Calculated properties

| compound | space group | method | modulus of elasticity in shear [GPa] | tensile modulus [GPa] | measured |
|---|---|---|---|---|---|
| GaTi3N2 | P63/mmc | r²SCAN | 128 | 315 | - |
| YNi4P3 | P4/mmm | r²SCAN | 80 | 208 | - |
| sphalerite ZnSe | - | r2SCAN+rVV10 | 30 | 78 | shear modulus = 29.1 GPa, Young's modulus = 67 GPa (zincblende) |
| ZnNi$_{4}$La$_{2}$Ge$_{3}$ | P$\bar{4}$m2 | r²SCAN | 38 | 103 | - |
| Li$_{2}$SiS$_{3}$ | Cmc2$_{1}$ | r²SCAN | 19 | 49 | - |
| MoCu$_{2}$O$_{5}$ | C2/m | r²SCAN | 21 | 57 | - |
| Ti$_{4}$ScN$_{5}$ | Immm | r²SCAN | 195 | 473 | - |
| AlW | P4/nmm | r²SCAN | 124 | 308 | - |
| Ge8Te7Se | R3m | r2SCAN+rVV10 | 28 | 66 | - |
| BiGeTe$_{3}$ | R$\bar{3}$ | r2SCAN+D4 | 13 | 32 | - |
| SnTi$_{3}$ | Cmcm | r²SCAN | 50 | 131 | - |
| Ga$_{3}$Co$_{4}$Ti | I4/mmm | r²SCAN | 100 | 254 | - |
| YF3 | P-3c1 | r²SCAN | 59 | 154 | - |
| Zr3Ga5 | Cmcm | r²SCAN | 60 | 155 | - |
| FeSc$_{2}$Si$_{2}$ | C2/m | r²SCAN | 79 | 191 | - |
| CaTaB4 | Pbam | r²SCAN | 153 | 360 | - |